{"compound": "tetragonal TiCoIrAl", "space_group": "P4222", "method": "MACE-MPA-0 (machine-learned potential)", "lowest zone-centre optic mode frequency (negative when imaginary) [1/cm]": 102.3}
{"compound": "triclinic C22H12N2O2S", "space_group": "P-1", "system": "pressure: 4 GPa", "method": "rVV10", "longest O bond length in the first coordination shell [Å]": 1.457, "ΔV/V [%]": -14.55}
{"compound": "HfPdMn", "space_group": "I4mm", "method": "PET-OMat-S (machine-learned potential)", "remark": "not the ground state", "stiffness matrix element C44 [GPa]": 65.73, "Poisson's ratio (Hill)": 0.325, "speed of sound (longitudinal, polycrystalline) [km s⁻¹]": 3.911, "vt (polycrystal) [km s⁻¹]": 1.990, "θD from elastic constants [K]": 259.9}
{"compound": "monoclinic BaAu2Al2", "space_group": "C2/m", "system": "pressure: 0.5 GPa", "method": "r²SCAN", "computed VBM–CBM gap [eV]": 0.0}
{"compound": "rhombohedral Mg3Hg5S8", "space_group": "R3m", "system": "pressure: 3 GPa", "method": "GGA-PBEsol", "electron band mass [mₑ]": 0.06}
{"compound": "Nb4Ga2BC", "space_group": "P312", "method": "GGA-PBEsol", "ΔEf [eV per atom]": -0.6}
{"compound": "tetragonal Lu2NiAl4Si2", "space_group": "I4/mmm", "method": "WC", "DOS near EF (about ±0.2 eV) [states/eV per atom]": 0.320}
{"compound": "rhombohedral Nb3TaC3", "space_group": "R3m", "method": "r²SCAN", "ΔEf [eV per atom]": -0.7}
{"compound": "NaLaIn2I6", "space_group": "R3", "method": "HSE", "ΔEf [eV per atom]": -1.2}
{"compound": "hawleyite (CdS)", "method": "GGA-PBEsol", "bulk modulus B0 [GPa]": 61, "experimental value": "CdS (hexagonal, P63mc): bulk modulus = 59 GPa (polycrystal, 293 K)"}
{"compound": "orthorhombic Ba2Sc2O5", "space_group": "Pbam", "system": "pressure: 2 GPa", "method": "RS-DDH", "computed VBM–CBM gap [eV]": 4.8}
{"compound": "CdHg4SeTe4", "space_group": "Imm2", "system": "-3% biaxial strain in the (001) plane, other dimensions held", "method": "MACE-MPA-0 (machine-learned potential)", "strain-induced change in total energy [meV atom⁻¹]": 16.11, "average in-plane stress (tensile positive) [GPa]": -2.557}
{"compound": "orthorhombic InGa3PSb3", "space_group": "Amm2", "method": "r²SCAN", "longest Sb bond length in the first coordination shell [Å]": 2.812}
{"compound": "tetragonal Fe14CoPt", "space_group": "I4/mmm", "method": "MACE-MPA-0 (machine-learned potential)", "bulk modulus B0 [GPa]": 204}
{"compound": "triclinic Ag2CdSiSeTe3", "space_group": "P1", "system": "ordered P1 structure with 42% unlike-atom pairs", "method": "HSE", "volumetric mass density [g cm⁻³]": 5.630, "mean distance to the closest neighbouring atom [Å]": 2.547, "a [Å]": 7.645, "b lattice parameter [Å]": 7.698, "c-axis lattice parameter [Å]": 8.757}
{"compound": "orthorhombic MnB4", "space_group": "Immm", "method": "r²SCAN", "volume per atom [Å³/atom]": 7, "experimental value": "MnB4 (C2/m): volume = 7.33 Å³/atom (diffraction)"}
{"compound": "tetragonal HfFeSi", "space_group": "P4/nmm", "method": "r²SCAN", "volumetric mass density [g cm⁻³]": 9.764, "mean distance to the closest neighbouring atom [Å]": 2.436, "a [Å]": 3.819, "⟨dNN⟩ (Hf site, 10-fold coordination) [Å]": 2.797}
{"compound": "Nb4GaTe8", "space_group": "F-43m", "method": "MACE-MPA-0 (machine-learned potential)", "volume per atom [Å³/atom]": 28}
{"compound": "rutile VO2", "system": "+4.5% shear deformation between [001] and [100]", "method": "LDA+SOC", "DOS near EF (about ±0.2 eV) [states/eV per atom]": 0.671, "highest spin moment of any atom [Bohr magnetons]": 0.889, "largest magnitude of the atomic orbital moment μL [Bohr magnetons]": 0.019}
{"compound": "RuIr7", "space_group": "Fm-3m", "method": "r²SCAN", "volume per atom [Å³/atom]": 14}
{"compound": "tetragonal Hf2Ir2Co2SnAl", "space_group": "P-4m2", "method": "LDA", "remark": "doubtful: it includes the strain energy of another functional's geometry", "ΔEf [eV per atom]": -0.7}
{"compound": "VIr4Fe3", "space_group": "I4/mmm", "method": "GGA-PBEsol", "remark": "not the ground state; doubtful: it relaxed to a cell whose proportions differ from the given one's by over 8%", "bulk modulus B0 [GPa]": 262}
{"compound": "double perovskite Ba2MoNiO6", "method": "LMBJ", "remark": "not the ground state", "net spin moment [μB/atom]": 0.2}
{"compound": "Ba2WTiO6", "space_group": "Fm-3m", "method": "r²SCAN", "DOS near EF (about ±0.2 eV) [states/eV per atom]": 0.294}